DFT results

DFT-r2SCAN gives SnGe [I-4m2] (+2% uniaxial strain along [110], other dimensions held) a D(E_F) of 0.420 states/eV per atom, a mean Fermi speed of 13.08 10⁵ m/s, a strain energy of 3.781 meV per atom and a σ (uniaxial, tension positive) of 2.594 GPa.

r²SCAN+rVV10 gives ordered InSbSe0.5Te2.5 [Cm, monoclinic] (remark: doubtful) a DOS near E_F (about ±0.2 eV) of 0.201 states/eV per atom.

GFN1-xTB (tight binding) predicts that zinc-blende Si0.5Ge0.5 (-0.8% isotropic strain within the (001) plane) has a strain energy of 1.084 meV per atom and a direction-averaged in-plane stress σ_ip (positive for tension) of -0.948 GPa.

DFT-PBE predicts that ScY3O6 [P-3m1, trigonal] has a calculated minimum direct band gap of 3.470 eV.

PET-OMAD-S (machine-learned potential) gives TiGaAl [I4_1md, tetragonal] a bulk modulus B_0 of 101 GPa.

DFT-PBE predicts that LuScTa2Se8 [Cm, monoclinic] (-1.5% isotropic strain within the (010) plane) has a calculated band gap of 0.53 eV.

DFT-PBEsol gives trichromium silicide [Pm-3n, cubic] (+2% (110) biaxial strain, out-of-plane dimension fixed) a DOS near E_F (about ±0.2 eV) of 0.723 states/eV per atom, a strain energy of 16.50 meV per atom and a direction-averaged in-plane stress σ_ip (positive for tension) of 11.63 GPa.

PET-MAD-S 1.6 (machine-learned potential) predicts that ZrNbSi4 [Amm2, orthorhombic] has a ΔH_f of -0.55 eV per atom.

DFT (LDA) predicts that Na2Hg [I4/mcm] has an average volume per atom of 25.3 A^3/atom.

DFT-PBE gives InAu7O4 [C2/m, monoclinic] (+3% (100) biaxial strain, out-of-plane dimension fixed) (remark: doubtful) a calculated band gap of 0.49 eV.

PET-OMAD-S+D3(BJ) (machine-learned potential) gives ordered Sc0.75In0.25N [R-3m, rhombohedral] (-1% isotropic strain within the (0001) plane) an average volume per atom of 11.1 A^3/atom.

DFT-PBEsol predicts that Ga4Al2N3P3 [Cm, monoclinic] has an average volume per atom of 15.2 A^3/atom.

rev-vdW-DF2 gives lead monoselenide [Cmcm, orthorhombic] (ε_[100] = -1.2%, uniaxial) a strain energy of 0.662 meV per atom and a σ (uniaxial, tension positive) of -0.594 GPa.

DFT-r2SCAN predicts that Cs2GeSe3 [C2/m, monoclinic] has an orientationally averaged effective hole mass (harmonic average) of 1.683 mₑ.

PBEsol+D3(BJ) gives lithium bisulfide [Ama2, orthorhombic] (remark: doubtful: it includes the strain energy of another functional's geometry) a ΔE relative to Pcca of 0.160 meV per atom.

Experiment gives SrTiO3 (Pm-3m) a smallest direct gap of 3.75 eV (perovskite, ellipsometry). WC predicts that cubic strontium titanium trioxide has a calculated minimum direct band gap of 2.214 eV.

DFT-PBE gives ordered Sr0.5Ca0.5HfO3 [P4/mmm, tetragonal] (with the lattice vectors of SrPbHf2O6) (remark: doubtful) a calculated minimum direct band gap of 4.033 eV.

PET-OMAD-S (machine-learned potential) predicts that ordered BeHg1.5Zn1.5S4 [P3m1, trigonal] has a ΔH_f of -0.57 eV per atom.

DFT-PBE predicts that ordered Mg0.6Zn0.4O [R-3m, rhombohedral] (P = 4 GPa) has an electron effective mass m* of 0.32 mₑ.

rigid-ion Morse (force field) gives ordered SrZr0.5Ti0.5O3 [Amm2, orthorhombic] (P = 4 GPa) (remark: doubtful) an average volume per atom of 13.0 A^3/atom.

DFT-PBEsol predicts that Al2CoNi [P4/mmm] has an average volume per atom of 11.5 A^3/atom.

DFT (LDA) predicts that B2 NiMn ([001], [110] shear strain component = +1.5%) has a DOS near E_F (about ±0.2 eV) of 1.086 states/eV per atom, a spin polarization near the Fermi level of -32.63 %, a maximum local spin moment of 3.207 Bohr magnetons, a strain energy of 0.974 meV per atom and a shear component of the stress tensor of 1.817 GPa.

DFT-r2SCAN gives FeCo2MoO6 [R3] a total magnetic moment per atom of 0.40 μ_B/atom.

DFT-r2SCAN predicts that lead(II) tellurite [P2_1/m, monoclinic] (uniaxial ε_[010] = +2%, ε_⊥ = 0) has a mean distance to the closest neighbouring atom of 2.000 Å, a shortest Pb nearest-neighbour distance of 2.479 Å and a longest center-to-vertex distance in the Pb coordination polyhedron of 2.770 Å.

DFT-PBE predicts that Ti2InC [P6_3/mmc, hexagonal] (ε_[11-20] = +2.25%, uniaxial) has a DOS near E_F (about ±0.2 eV) of 0.314 states/eV per atom, a strain energy of 6.090 meV per atom and a σ (uniaxial, tension positive) of 5.587 GPa.

LAK gives PtSn4 [P4/nbm, tetragonal] (remark: doubtful) a DOS near E_F (about ±0.2 eV) of 0.378 states/eV per atom.

WC predicts that HfTa2Mo2C5 [C2/m, monoclinic] ([100], [010] shear strain component = +3%) has a calculated band gap of 0.00 eV.

DFT-PBEsol gives Pb2SnTiO6 [Fm-3m, cubic] an average volume per atom of 12.8 A^3/atom.

rVV10 predicts that Ru2Rh [C2/c] (+2.4% uniaxial strain along [001]) has a calculated band gap of 0.00 eV.

PBE0 gives Al7P4As2Sb [P1] (on the lattice of Ga7P4As2Sb) a calculated minimum direct band gap of 1.991 eV.

GFN1-xTB (tight binding) predicts that an atomically thin sheet of WSSe (in-plane uniaxial ε = +3%, ⊥ shortest lattice translation, other dimensions kept constant) has a strain energy of 8.884 meV per atom and a uniaxial stress (tension positive) of 3.006 N/m.

SCAN predicts that ordered PbS0.4Se0.4Te0.2 [I-4m2, tetragonal] (remark: doubtful: it includes the strain energy of another functional's geometry) has a ΔH_f of -0.32 eV per atom.